First-principles data

formula	symmetry	case	functional	remark	result	experiment
IrMoO6	P21/c	-	r2SCAN meta-GGA	-	maximum magnetic moment on an individual atom 0.56 μ_B; magnetic polarization J 0.00 T; abs(P(EF)) 0.00 %; energetic preference for ferromagnetism over the lowest-lying alternative ordering -61 meV per magnetic atom	-
CuAl3O6	#5	-	r2SCAN+U	-	D_calc 4.57 g/cm^3; E_compound − E_competing phases 55 meV/atom	-
chalcopyrite ZnGeAs2	I-42d	interstitial H	the study of a defect (r2SCAN, against HSE06's band edges)	-	mid-gap defect formation energy in the most favourable chemical-potential limit 1.80 eV	-
Sr2LaO3	#139	-	r2SCAN+rVV10	-	magnetic moment per atom 0.00 μB/atom	-
BaZr6C3O6	#162	-	GGA-PBEsol	-	formation energy per atom -2.35 eV atom⁻¹	-
LaAgAl3	#107	-	r2SCAN meta-GGA	-	K0 82 GPa	-
Ba15GdSc16O40	#6	-	r2SCAN meta-GGA	-	D_calc 5.31 g/cm^3; E_compound − E_competing phases 37 meV/atom; energy of cohesion 6.37 eV atom⁻¹	-
Li3Al2SbTe2Br2	#119	-	HSE06 hybrid DFT	-	computed E_gap 2.23 eV	-
Li4CaSi2S2	#164	neutral V_S defect	r2SCAN meta-GGA	-	net moment change per monovacancy (ΔM_vac) 0.00 μ_B	-
tetragonal zircon BiVO4	#141	-	r2SCAN meta-GGA	-	computed E_gap 2.87 eV	-
KIrSeS	P-3m1	-	r2SCAN meta-GGA	-	magnetic moment per atom 0.00 μB/atom	-
LaTaO4	#33	-	r2SCAN meta-GGA	-	computed E_gap 3.84 eV	-
Ta2W3Ni4	I4mm	-	r2SCAN meta-GGA	-	K0 263 GPa	-
Cd2GeSiP4	#82	-	DD-RSH-CAM with spin-orbit coupling	-	computed DD-RSH-CAM direct–fundamental gap difference Eg,dir − Eg 0.00 eV	-
NaCu3S2	I-42d	-	HSE06 hybrid DFT	-	computed E_gap 2.13 eV	-
LaAgPd5ThS8	#25	(100) face	RPBE	relaxed again to a volume 8% larger than its try's	E_ads of CO (RPBE) -1.07 eV	-
Sc4Hf4SnC6	#10	-	r2SCAN meta-GGA	-	D_calc 7.54 g/cm^3; E_compound − E_competing phases 69 meV/atom; energy of cohesion 6.92 eV atom⁻¹; total DOS at the Fermi energy 0.21 per eV per atom	-
RhPdAuIn2	#65	(511) face	r2SCAN meta-GGA	on (511), next to Au and Rh	r2SCAN energy of H2 fragments coadsorbed on neighboring sites -0.62 eV	-
Hf2BN	#160	-	r2SCAN meta-GGA	-	magnetic moment per atom 0.00 μB/atom	-
Co9Ti3Si16B2O50	P1	-	r2SCAN+U+rVV10	-	K0 36 GPa	-
Sc4SeS2	R-3m	(10-14) surface	r2SCAN meta-GGA	-	surface energy γ 0.95 J/m^2	-
ZnV2O6	#12	-	HSE06 hybrid DFT	-	cell volume per atom 13.0 Å3/atom	ZnV2O6 (C2): volume 11.07 Å³/atom (diffraction)
Ba3Bi2MgO9	P63/mmc	-	r2SCAN meta-GGA	-	computed E_gap 1.90 eV	-
CmHf6TaO16	#1	-	r2SCAN meta-GGA	-	K0 184 GPa	-
La10Bi8O27	#1	(01-1) face	r2SCAN meta-GGA	-	surface energy γ 0.39 J/m^2	-
Bi2MgO6	#60	-	HSE06 hybrid DFT	-	computed min. direct gap 0.72 eV	Bi2MgO6 (P42/mnm): optical gap 1.61 eV (diffuse reflectance)
LiZr3Zn2N	#227	-	r2SCAN, with faces that a learned potential relaxed and DFT didn't	-	5 nm particle formation energy from slabs optimized with a machine learning potential rather than DFT -0.516 eV atom⁻¹	-
Y4Zr4N7	P2/m	-	r2SCAN meta-GGA	-	formation energy per atom -1.82 eV atom⁻¹	-
Zr3N4	#62	(100) face	r2SCAN meta-GGA	-	surface energy γ 1.76 J/m^2	-
Si4O7Te	#190	-	HSE06 hybrid DFT	-	computed min. direct gap 3.78 eV	-
Y6Zr3O13Cl2F2	R-3m	-	r2SCAN+rVV10	-	formation energy per atom -3.79 eV atom⁻¹	-
UTaC2	#166	-	r2SCAN meta-GGA	-	formation energy per atom -0.60 eV atom⁻¹	-